Na4Cu3FeO8 (space group R-3m) was studied in r2SCAN+U, with HSE06's ε∞, where its highest phonon frequency at Γ with the non-analytical term correction equals 568 cm-1.
Within Boltzmann equation in r2SCAN, ZnWO4 (space group P2/c) is found to have a coherence fraction κ_C/(κ_P + κ_C) at 300 K from r2SCAN BTE calculations of 8.38 %, a κ_L,max/κ_L,min (r2SCAN, 300 K) of 2.47, a minimum over directions of the r2SCAN lattice thermal conductivity (LTC) at 300 K of 2.60 W/(m K), a mean phonon Γ/ω (r2SCAN, 300 K) of 2.5 % and a lattice thermal conductivity (κ_xx + κ_yy + κ_zz)/3 at 300 K (r2SCAN, BTE) of 4.38 W/(m K). When it is measured, the thermal conductivity is 4.54 W/(m K) (along c, 300 K, steady-state longitudinal heat flow).
Na3MoO4 (space group Pmn21) was studied in r2SCAN+U+rVV10, where its four-phonon contribution to the total scattering rate of heat-carrying phonons at 300 K (BTE, r2SCAN+U) equals 18.0 % and its r2SCAN+U BTE phonon MFP at 50% thermal conductivity accumulation at 300 K equals 12.0 nm.
BaIr2In5 (space group Immm) was studied in Meep, on r2SCAN, where its wire-grid polarisation extinction ratio for 193 nm light equals 16.2 dB and its wire-grid transmittance T at λ = 193 nm equals 28 %.